| Compound | Symmetry | System | Functional | Remark | Result | lab value |
|---|---|---|---|---|---|---|
| SrPdSb | P63/mmc | - | r2SCAN meta-GGA | - | lowest zone-center optical phonon frequency (negative if imaginary) 51.77 1/cm | - |
| MgCd3SeTe3 | P3m1 | -0.75% uniaxial strain along [11-20] | DFT (PBEsol) | - | lowest zone-center optical phonon frequency (negative if imaginary) 23.61 1/cm | - |
| ScAs3Se4Te2 | No. 8 | using the ScSb3Se4Te2 cell parameters | rVV10 | - | lowest zone-center optical phonon frequency (negative if imaginary) -56.14 1/cm | - |
| Mg3Co2Ga intermetallic | No. 123 | - | r2SCAN meta-GGA | doubtful: it relaxed to a cell whose proportions differ from the given one's by over 8% | lowest zone-center optical phonon frequency (negative if imaginary) 91.57 1/cm | - |
| In5P2As2Sb | R3m | - | DFT (PBEsol) | - | lowest zone-center optical phonon frequency (negative if imaginary) 27.52 1/cm | - |
| Bi2S2Te | C2/m | -0.75% uniaxial strain along [100] | HSE06+D3(BJ) | - | lowest zone-center optical phonon frequency (negative if imaginary) 48.21 1/cm | - |
| palladium silicide PdSi2 | No. 140 | - | HSE06 hybrid DFT | - | lowest zone-center optical phonon frequency (negative if imaginary) 81.44 1/cm | - |
| Rb2ZnGeTe4 | I-42m | - | HSE06 hybrid DFT | - | lowest zone-center optical phonon frequency (negative if imaginary) 43.27 1/cm | - |
| Ba2SrMn2O8 | R-3m | +0.75% biaxial strain in the (0001) plane | MACE-MPA-0 (machine-learned potential) | - | lowest zone-center optical phonon frequency (negative if imaginary) -83.03 1/cm | - |
| La2Fe2Al2C | C2/m | +1.6% biaxial strain in the (001) plane | DFT (PBEsol) | - | lowest zone-center optical phonon frequency (negative if imaginary) 100.2 1/cm | - |
| CdHg3TeSSe2 | No. 38 | - | DFT (PBEsol) | - | lowest zone-center optical phonon frequency (negative if imaginary) 19.47 1/cm | - |
| hafnium tin selenide Hf2SnSe6 | No. 164 | (0001)-plane biaxial strain: +0.5% | HSE06+D3 | - | lowest zone-center optical phonon frequency (negative if imaginary) 13.96 1/cm | - |
| β-tin | No. 141 | - | DFT (PBEsol) | - | lowest zone-center optical phonon frequency (negative if imaginary) 44.30 1/cm; ρab (phonon-limited, 300 K) 8.611 micro-ohm cm; c-axis ρe-ph at room temperature 13.94 micro-ohm cm; λep 0.775; electronic MFP λe (T = 300 K) 9.085 nm | resistivity 9.9 μΩ cm (β, single crystal, in the basal plane, 298 K), resistivity 13.08 μΩ cm (white tin, single crystal, along c, 273 K), electron–phonon coupling constant 0.6 (by McMillan's formula, inverted McMillan formula from Tc and the Debye temperature) |
| δ1-molybdenum mononitride | - | [1-100], [11-20] shear strain component = +2.25% | HSE06 hybrid DFT | - | lowest zone-center optical phonon frequency (negative if imaginary) 513.6 1/cm | - |
| magnesium scandium copper boride Mg2Sc2Cu4B | No. 139 | - | PET-OMat-S (machine-learned potential) | - | lowest zone-center optical phonon frequency (negative if imaginary) -30.66 1/cm | - |
| Ti2SiGeO8 | No. 119 | using the Hf2SiGeO8 cell parameters | DFT (PBEsol) | - | lowest zone-center optical phonon frequency (negative if imaginary) 60.00 1/cm | - |
| sodium nitrite | No. 44 | - | r2SCAN meta-GGA | - | lowest zone-center optical phonon frequency (negative if imaginary) 139.3 1/cm | - |
| InGa5Bi6 intermetallic | No. 156 | - | r2SCAN meta-GGA | - | lowest zone-center optical phonon frequency (negative if imaginary) 20.14 1/cm | - |
| BaSr2MgSi2O8 | P-3m1 | - | r2SCAN meta-GGA | - | lowest zone-center optical phonon frequency (negative if imaginary) 72.72 1/cm | - |
| copper silicide Cu2Si | No. 225 | - | DFT-LDA | - | lowest zone-center optical phonon frequency (negative if imaginary) 172.1 1/cm | - |
| MgHfAg2 | Fm-3m | - | DFT-LDA | - | lowest zone-center optical phonon frequency (negative if imaginary) 101.6 1/cm | - |
| BaZn2GeAl | No. 107 | - | DFT (PBEsol) | - | lowest zone-center optical phonon frequency (negative if imaginary) 66.49 1/cm; ρab (phonon-limited, 300 K) 23.33 micro-ohm cm; c-axis ρe-ph at room temperature 35.36 micro-ohm cm; λep 0.446; electronic MFP λe (T = 300 K) 7.460 nm | - |
| Sn3GeO8 | No. 47 | - | HSE06 hybrid DFT | - | lowest zone-center optical phonon frequency (negative if imaginary) 90.58 1/cm | - |
| calcium magnesium hydride CaMg2H6 | No. 123 | - | r2SCAN meta-GGA | - | lowest zone-center optical phonon frequency (negative if imaginary) 155.2 1/cm | - |
| cesium silver aluminum chloride Cs2AgAlCl6 | No. 225 | - | r²SCAN+D3(BJ) | - | lowest zone-center optical phonon frequency (negative if imaginary) 58.75 1/cm; one-third of the trace of the high-frequency dielectric tensor 3.187; orientationally averaged refractive index in the long-wavelength limit 1.785; extraordinary minus ordinary refractive index 0.000 | - |
| Ca3Hf3Sb2P4 | P-1 | - | PET-MAD-S 1.6 (machine-learned potential) | - | lowest zone-center optical phonon frequency (negative if imaginary) 74.61 1/cm | - |
| Hf4Mn intermetallic | No. 87 | - | DFT (PBEsol) | - | lowest zone-center optical phonon frequency (negative if imaginary) 44.07 1/cm | - |
| PbGeSi4 | No. 156 | - | r2SCAN meta-GGA | - | lowest zone-center optical phonon frequency (negative if imaginary) 50.02 1/cm; direction-averaged lattice contribution to the thermal conductivity at room temperature 33.13 W m-1 K-1; κph(300 K) perpendicular to the c axis 41.08 W m-1 K-1; phonon thermal conductivity along the c-axis at room temperature 17.23 W m-1 K-1; mean phonon thermal conductivity κph at room temperature, excluding phonon-isotope scattering 36.05 W m-1 K-1 | - |
| TiNbCu2 intermetallic | No. 123 | - | PET-OMAD-S (machine-learned potential) | - | lowest zone-center optical phonon frequency (negative if imaginary) 144.8 1/cm | - |
| Al4BSb5 | No. 160 | - | r2SCAN meta-GGA | - | lowest zone-center optical phonon frequency (negative if imaginary) 39.17 1/cm | - |
| gallium aluminum arsenide Ga3Al4As7 | No. 119 | - | r2SCAN meta-GGA | - | lowest zone-center optical phonon frequency (negative if imaginary) 51.39 1/cm; direction-averaged lattice contribution to the thermal conductivity at room temperature 35.18 W m-1 K-1; κph(300 K) perpendicular to the c axis 41.56 W m-1 K-1; mean phonon thermal conductivity κph at room temperature, excluding phonon-isotope scattering 35.64 W m-1 K-1 | - |
| strontium rhodium silicide SrRhSi | No. 129 | - | DFT (PBEsol) | - | lowest zone-center optical phonon frequency (negative if imaginary) 96.09 1/cm | - |